Task: estimate the TM result for C incorporated on the N sublattice (CN) in AcZn<sub>2</sub>PN<sub>4</sub> (space group I-42m, no. 121) (1 in every 16 substituted).
Answer: computed widest gap near the Fermi level 0.620 eV and computed gap between filled and empty levels 0.166 eV

In the lab, undoped CuAlTe2 (I-42d) shows a band gap of 2.06 eV.
Task: estimate the HSE06 result for Na substituting for Al in CuAlTe2 (space group I-42d) (1 in 8).
Answer: computed widest gap near the Fermi level 1.842 eV and computed gap between filled and empty levels 0.000 eV